First-principles data

MACE-MPA-0 (machine-learned potential) predicts that the Ca-Mg-Pt-Al compound CaMgPt₂Al₂ (P3̄m1) has an average volume per atom of 19.4 A^3/atom. r²SCAN predicts that tantalum cobalt iridium germanide (Ta₂CoIrGe₂) (Cmm2) has an average volume per atom of 17.4 A^3/atom. PBEsol gives Ti₂WCo₃Al₂Ge (Pm) an average volume per atom of 13.4 A^3/atom. r²SCAN predicts that calcium vanadium oxide (Ca₃V₂O₇) (I4/mmm) has an average volume per atom of 11.3 A^3/atom. PBEsol gives cobalt chromate (CoCrO₄) (Cmcm) (remark: doubtful) an average volume per atom of 10.4 A^3/atom. As measured, it has a volume of 11.92 Å³/atom (diffraction). PET-OMAD-S (machine-learned potential) predicts that Ge₉C (Cm) has an average volume per atom of 20.1 A^3/atom. PBEsol predicts that the Fe-Co-Pd-Ni compound Fe₃CoPdNi₃ (Pmm2) has an average volume per atom of 11.3 A^3/atom. r²SCAN predicts that the Ti-Cu-Al compound Ti₄CuAl₃ (R3m) has an average volume per atom of 16.0 A^3/atom. SOGGA predicts that MnRe3Al2 (Amm2) has an average volume per atom of 13.4 A^3/atom. rVV10 gives ScBi₂SbTe₆ (Pm) an average volume per atom of 34.4 A^3/atom. PBEsol predicts that the Sr-Ni-Al compound SrNiAl₂ (Cmcm) has an average volume per atom of 20.2 A^3/atom. PBEsol predicts that Ca4Ag3AuPb8 (I-42m) has an average volume per atom of 25.6 A^3/atom.